Simulation summary

Calculations on Ta2S5 (Cmmm) (at 3 GPa) with MACE-MPA-0 (machine-learned potential) yield an atomic volume of 24 Å^3/atom.

With PET-OMAD-S (machine-learned potential), we obtain for ScBAlN<sub>3</sub> (P3m1) an atomic volume of 10 Å^3/atom.

With PET-OMAD-S (machine-learned potential), we obtain for Cs<sub>6</sub>OCl<sub>4</sub> (R-3c) an atomic volume of 37 Å^3/atom. Measurements on it find a volume of 38.18 Å³/atom (diffraction).

Calculations on HfZrTi2O8 (Pm) with GGA-PBE yield an atomic volume of 12 Å^3/atom.

With GGA-PBE, we obtain for HfTi<sub>2</sub> (C2/m) (uniaxial strain ε = +2.4% along [001]) an atomic volume of 19 Å^3/atom.

With GGA-PBE, we obtain for HfZr<sub>2</sub>N<sub>3</sub> (P2/m) (+1.5% (001) biaxial strain) an atomic volume of 12 Å^3/atom.

With GGA-PBEsol, we obtain for Au<sub>3</sub>Sn<sub>2</sub>Cu<sub>2</sub>Al<sub>2</sub> (P3m1) an atomic volume of 18 Å^3/atom.

With GGA-PBE, we obtain for Ag<sub>2</sub>CuAl<sub>2</sub> (Immm) (+0.5% (001) biaxial strain) an atomic volume of 16 Å^3/atom.

Calculations on InAlPSb (Pmm2) (uniaxial strain ε = -2% along [001]) with PET-OMAD-S+D3(BJ) (machine-learned potential) yield an atomic volume of 26 Å^3/atom.

Calculations on ordered Ge<sub>0.25</sub>Si<sub>0.75</sub> (R3m) (uniaxial strain ε = +1.2% along [0001]) with GGA-PBEsol yield an atomic volume of 21 Å^3/atom.

With DFT-LDA, we obtain for YScTa<sub>2</sub>O<sub>8</sub> (P2) an atomic volume of 12 Å^3/atom.

Calculations on PbSi<sub>7</sub>C<sub>8</sub> (P3m1) (uniaxial strain ε = +0.75% along [0001]) with GFN1-xTB (tight binding) yield an atomic volume of 12 Å^3/atom.

With DFT-LDA, we obtain for MnZn3 (P4/mmm) (+1.6% biaxial strain in the (001) plane) an atomic volume of 13 Å^3/atom. In experiments on unstrained MnZn3 (Pm-3m), the volume is 14.38 Å³/atom (diffraction).

Calculations on In<sub>4</sub>NPAs<sub>2</sub> (R3m) (uniaxial strain ε = -3% along [0001]) with GFN1-xTB (tight binding) yield an atomic volume of 24 Å^3/atom.

Calculations on MnFe<sub>2</sub>Ni<sub>3</sub> (P2/m) (+2% (001) biaxial strain) with MEAM (force field) yield an atomic volume of 12 Å^3/atom.

Calculations on ZrCoBi (F-43m) (uniaxial strain ε = -0.5% along [001]) with GGA-PBE yield an atomic volume of 20 Å^3/atom.

With PET-OMat-S+D3(BJ) (machine-learned potential), we obtain for W<sub>2</sub>Mo<sub>2</sub>S<sub>3</sub>Se<sub>5</sub> (Cm) (+1% (100) biaxial strain) an atomic volume of 19 Å^3/atom.

With rev-vdW-DF2, we obtain for Hf1 Mo1 Se4 (P-6m2, #187) (at 6 gigapascals) an atomic volume of 20 Å^3/atom.

Calculations on Fe<sub>2</sub>Co<sub>2</sub>Ni (C2/m) (under an applied pressure of 2.5 GPa) with SevenNet-0 (machine-learned potential) yield an atomic volume of 11 Å^3/atom.

Calculations on CoFe2O4 (Fd-3m) with GGA-PBEsol yield an atomic volume of 9 Å^3/atom.

With PET-OMat-S (machine-learned potential), we obtain for BaSr<sub>2</sub>Ti<sub>3</sub>O<sub>9</sub> (P4/mmm) (-0.8% (001) biaxial strain) an atomic volume of 12 Å^3/atom.

Calculations on ordered HgSe<sub>0.5</sub>Te<sub>0.5</sub> (P3m1) with SCAN yield an atomic volume of 32 Å^3/atom.

Calculations on body-centered cubic W with r2SCAN meta-GGA yield an atomic volume of 16 Å^3/atom. Experiment gives it a volume of 15.85 Å³/atom (298 K, diffraction).

With EAM (force field), we obtain for CoPt<sub>2</sub>Ni (Pmmm) an atomic volume of 13 Å^3/atom.

Calculations on Zn2HfGeO6 (R3) with GGA-PBE yield an atomic volume of 11 Å^3/atom.

Calculations on Nb<sub>2</sub>TiWO<sub>8</sub> (Cm) (uniaxial strain ε = +0.75% along [001]) with r2SCAN meta-GGA yield an atomic volume of 13 Å^3/atom.

Calculations on Zn5S2SeTe2 (R3m) with GGA-PBEsol yield an atomic volume of 23 Å^3/atom.

Calculations on Ga3AlAs4 (Pmm2) (-1% biaxial strain in the (100) plane) with PET-OMAD-S (machine-learned potential) yield an atomic volume of 22 Å^3/atom.

With GGA-PBE, we obtain for CaCdF<sub>4</sub> (Cmmm) an atomic volume of 16 Å^3/atom.

With RPBE, we obtain for HgCdSeTe (R3m) an atomic volume of 35 Å^3/atom.

Calculations on In<sub>2</sub>GaAl<sub>2</sub>As<sub>5</sub> (R3m) with GGA-PBEsol yield an atomic volume of 25 Å^3/atom.

Calculations on CoAlNi (P3m1) with GGA-PBEsol yield an atomic volume of 11 Å^3/atom.